First-principles data

- MnZnO₃ [#155], -3% biaxial strain in the (0001) plane: DFT (PBEsol) mean atomic volume 9.3 Å³/atom
- Hf₂TiVO₈ [#6], +2.25% biaxial strain in the (010) plane: PET-OMat-S (machine-learned potential) mean atomic volume 19.3 Å³/atom
- PbSi₅Ge₆ [#156], -1% uniaxial strain along [0001]: RPBE mean atomic volume 24.6 Å³/atom
- CoAl₃ [#123], +1.2% uniaxial strain along [100]: PET-OMat-S (machine-learned potential) mean atomic volume 14.3 Å³/atom
- GaB3N2P2 [Cm]: PBE+D3(BJ) mean atomic volume 12.0 Å³/atom
- ScAl₃O₆ [#148]: rigid-ion Morse (force field) mean atomic volume 9.2 Å³/atom
- beta-GaS [P63/mmc]: PBE+D3(BJ) mean atomic volume 21.8 Å³/atom [experimental value: volume 21.57 Å³/atom (diffraction)]
- HfAuGa [#187], +1.5% biaxial strain in the (0001) plane: PET-OMat-S (machine-learned potential) mean atomic volume 18.3 Å³/atom
- ordered InGa₀.₅Al₀.₅Se₃ [#187]: vdW-DF-C09 mean atomic volume 24.8 Å³/atom
- BaPd₂Sb₂ [#123]: DFT (PBEsol) mean atomic volume 24.7 Å³/atom
- Y₂NiTiO₆ [#123]: MACE-MPA-0 (machine-learned potential) (remark: not the ground state) mean atomic volume 11.6 Å³/atom
- ordered Cd₀.₈Zn₀.₂Te [#44]: r2SCAN meta-GGA mean atomic volume 33.8 Å³/atom
- ordered Si₀.₅Ge₀.₅ [#51]: DFT-LDA mean atomic volume 21.1 Å³/atom
- B1 RbCl: PBE+D3(BJ) mean atomic volume 35.7 Å³/atom [experimental value: volume 35.63 Å³/atom (diffraction)]
- Ti₆Co₈Ni₈Ge₇ [#225]: DFT (PBE) mean atomic volume 12.6 Å³/atom
- Sr₄MnOsO₈ [#65]: PBE+U mean atomic volume 14.3 Å³/atom
- spinel Mg₂SiO₄, -0.8% uniaxial strain along [110]: DFT-LDA mean atomic volume 9.2 Å³/atom [experimental value: unstrained Mg2SiO4 (Fd-3m): volume 9.36 Å³/atom (diffraction)]
- Y₃Ti₃Al₂C₂ [#99], +1.5% biaxial strain in the (100) plane: DFT (PBE) mean atomic volume 19.2 Å³/atom
- ordered In₀.₇₅Ga₀.₂₅N [#38], at 6 GPa: DFT (PBE) mean atomic volume 14.4 Å³/atom
- ordered CsCl₀.₅Br₀.₅ [#123]: DFT (PBEsol) mean atomic volume 35.9 Å³/atom
- CSi₃ [#156], at 1.5 GPa: GFN1-xTB (tight binding) mean atomic volume 16.7 Å³/atom
- delafossite CuScO₂ [#166]: DFT (PBE) mean atomic volume 13.1 Å³/atom [experimental value: volume 12.75 Å³/atom (diffraction)]
- rhombohedral perovskite CsGeI₃: DFT-LDA (remark: doubtful) mean atomic volume 38.0 Å³/atom [experimental value: volume 42.79 Å³/atom (293 K, diffraction)]
- GaAlO₃ [#160]: MACE-MPA-0+D3(BJ) (machine-learned potential) mean atomic volume 10.5 Å³/atom
- YPt₃B [#166]: PET-OMat-S (machine-learned potential) mean atomic volume 16.3 Å³/atom
- WCoGe [P3112]: MACE-MPA-0 (machine-learned potential) mean atomic volume 13.4 Å³/atom
- OsFeSb3As [Pm], +1.5% uniaxial strain along [010]: DFT (PBE) mean atomic volume 20.5 Å³/atom
- W₅Mo₂ [#139]: DFT (PBE) mean atomic volume 16.1 Å³/atom
- β-cristobalite SiO₂ [#227], +0.5% biaxial strain in the (111) plane: DFT (PBEsol) mean atomic volume 17.2 Å³/atom [experimental value: unstrained SiO2 (Fd-3m): volume 15.04 Å³/atom (diffraction)]
- ordered In₀.₅Ga₀.₅AlO₃ [#146], +3% uniaxial strain along [11-20]: DFT (PBE) mean atomic volume 10.1 Å³/atom
- NaOH [#57]: MACE-MPA-0 (machine-learned potential) mean atomic volume 10.4 Å³/atom [experimental value: NaOH (P21/m): volume 10.98 Å³/atom (diffraction)]
- Ti2Hf3Nb2C7 [Imm2], +1.5% biaxial strain in the (001) plane: r2SCAN meta-GGA mean atomic volume 11.8 Å³/atom